DFT results

Compound & Space group & System & Theory & Remark & Result & measured \\
\hline
ordered Ga0.5Al0.5As0.75Sb0.25 & Pmm2, No. 25 & Se_Sb defect, 1 in 4 & PBE & - & calculated widest DOS gap near the Fermi level EF 0.646 eV; calculated HOMO-LUMO energy gap ΔEHL 0.000 eV & - \\
gallium monosulfide & R3m, No. 160 & 2D sheet, 2 layers & PET-MAD-S 1.6+D3(BJ) (machine-learned potential) & - & cleavage energy Ecl 0.30 J m-2 & - \\
Pt3Ni5Si8 & Pm, No. 6 & Mn_Ni defect (site 5 of 5), 1 in 10 & r2SCAN & doubtful: it includes the strain energy of another functional's geometry & substitution energy E_sub 0.48 eV & - \\
tetragonal SrSnO3 & I4/mcm & - & LDA & doubtful & harmonic average of the effective mass of holes over crystal directions 2.337 m₀ & - \\
silver sulfobromide & R3, No. 146 & Te_S defect, 1 in 7 & HSE06@PBE & - & calculated widest DOS gap near the Fermi level EF 1.302 eV; calculated HOMO-LUMO energy gap ΔEHL 1.302 eV & Ag3SBr (cubic anti-perovskite, Pm-3m): band gap 0.97 eV (film, photothermal deflection spectroscopy) \\
α-elemental thallium & - & (11-20)-oriented surface, 8.6 Å film & WC & doubtful: it includes the strain energy of another functional's geometry & E_surf 0.40 J m-2 & Tl (phase not stated): mean surface energy 0.56 J/m² (553 K) \\
AgCuS2 & P21/c, No. 14 & (010)-oriented surface, 7.2 Å film & PBE+D3(BJ) & - & work function 5.22 eV & - \\
Sr2TiSnO6 & I4/m, No. 87 & (100)-oriented surface, 8.5 Å film & SevenNet-l3i5 (machine-learned potential) & - & E_surf 0.99 J m-2 & - \\
TaMo2SnSe6S2 & P-6m2, No. 187 & - & PBE & - & density of states within about 0.4 eV of the Fermi energy 0.346 states/eV per atom & - \\
Si2CGe & R3m, No. 160 & neutral V_Ge defect (site 2 of 2), 32-atom cell, from the pure elements & PBEsol & - & E_form -1.07 eV & - \\
BiPO5 & Cc, No. 9 & Ge_Bi defect, 1 in 6 & PBE & - & substitution energy E_sub 1.50 eV & - \\
SnGeSiN4 & Pm, No. 6 & Ga_Sn defect (site 1 of 2), 1 in 4 & PBEsol+D3(BJ) & doubtful: it includes the strain energy of another functional's geometry & substitution energy E_sub 0.03 eV & - \\
ordered ZnS0.5Se0.5 & R3m, No. 160 & (11-20)-oriented surface, 7.8 Å film & LDA & - & conduction band minimum below the vacuum level 3.77 eV & - \\
MgAg & P3m1 & neutral Mg vacancy (site 1 of 6), 48-atom cell, Mg-rich & PBEsol & doubtful & E_form 0.89 eV & - \\
Mn3Pd3SiGe2 & P-62m, No. 189 & - & LDA & doubtful: the cell and its end members may not have kept one structure & MnPdGe–MnPdSi mixing energy (P-62m endmembers as reference) -11.55 meV atom⁻¹ & - \\
PdNiGe2 & Pmc21 & (010) surface, 6.0 Å film & BLYP & doubtful: it includes the strain energy of another functional's geometry & E_surf 0.81 J m-2 & - \\
Al3N2P & P3m1, No. 156 & neutral V_Al defect (site 6 of 6), 36-atom cell & LDA & - & density of states within about 0.4 eV of the Fermi energy 0.092 states/eV per atom & - \\
In3NAs2 & P3m1, No. 156 & (11-20)-oriented surface, 8.1 Å film & PET-OMat-S (machine-learned potential) & - & E_surf 0.26 J m-2 & - \\
ordered Mg0.5Zn0.5F2 & I41md, No. 109 & - & LDA & - & ΔEf -3.06 eV atom⁻¹ & - \\
ordered AlSb0.75P0.25 & P-43m, No. 215 & Si_Sb defect, 1 in 12 & PBE & - & calculated widest DOS gap near the Fermi level EF 0.754 eV; calculated HOMO-LUMO energy gap ΔEHL 0.000 eV & - \\
BP & - & (110) film, about 11 Å thick, with As for the outermost P & LDA & - & ionisation energy 5.47 eV & - \\
ordered RbCl0.5I0.5 & P4/mmm, No. 123 & - & PBE+D3(BJ) & doubtful & harmonic average of the effective mass of holes over crystal directions 0.969 m₀ & - \\
Sb2AsClBr2 & Pmn21, No. 31 & 2D sheet, 2 layers & PBE+D3(BJ) & doubtful: the cells may differ in a second way, such as a distortion that only some of them made, so their differences needn't come from the stated change & ionisation energy 5.40 eV & - \\
TaNbVN3 & P3m1, No. 156 & neutral Ta_V defect, 24-atom cell & PBE & - & density of states within about 0.4 eV of the Fermi energy 0.127 states/eV per atom & - \\